Computed values

DFT-r2SCAN run on GaTlRh2 (P63/mmc) finished: computed VBM–CBM gap = 0.00 eV
DFT-r2SCAN run on BeIrZr (Pnma) finished: E_f = -0.79 eV atom⁻¹
DFT-r2SCAN run on Cs4Ag2Te3 (Cmcm) finished: V/N = 45.2 Å³ per atom
DFT-r2SCAN run on AuTm6SiN2 (Fm-3m) finished: V/N = 19.6 Å³ per atom
DFT-r2SCAN run on double perovskite TaScBa2O6 finished: calculated density = 7.09 g/cm³, energy relative to competing phases = -103 meV per atom, cohesive energy per atom = 6.81 eV atom⁻¹
r2SCAN+rVV10 run on K5As2O4N9 (Cm) finished: E_f = -0.76 eV atom⁻¹
r2SCAN+rVV10 run on ScOBr (scandium oxybromide) (Pmmn) finished: computed VBM–CBM gap = 3.76 eV
DFT-HSE06 run on Co2Nb2GeSi (R3m) finished: computed min. direct gap = 1.74 eV
r2SCAN+U run on CoAg3F6 (C2/m) finished: net magnetization = 0.00 μB/atom
constrained RPA (on r2SCAN's bands without spin) run on cubic NbSrO3, bands: r2scan finished: constrained-RPA on-site interaction U for the frontier d manifold = 3.3 eV, Hund's exchange J_H of the frontier d bands from constrained RPA = 0.30 eV, frontier d-band interaction-to-bandwidth ratio U/W (cRPA) = 0.86, ratio of the intersite electron-transfer energy cost to the hopping-induced orbital broadening = 0.71
DFT-PBE run on PbNi(SeO3)2 (Cmc21) finished: V/N = 15.1 Å³ per atom [experiment: volume = 14.40 Å³/atom (293 K, diffraction)]
r2SCAN+rVV10 run on Ra2Cs2SbBr3 (R-3m) finished: net magnetization = 0.00 μB/atom
DFT-PBE run on Pt2DySb (P63/mmc) finished: V/N = 20.7 Å³ per atom
DFT-r2SCAN run on Co3Al2Si2 (Cmmm) finished: net magnetization = 0.07 μB/atom
DFT-HSE06 run on Ru2RbO5F (I41md) finished: net magnetization = 0.00 μB/atom
r2SCAN+rVV10 run on Cs3AuO2 (P42/mnm) finished: V/N = 28.1 Å³ per atom [experiment: Cs3AuO2 (P21/c): volume = 28.83 Å³/atom (diffraction)]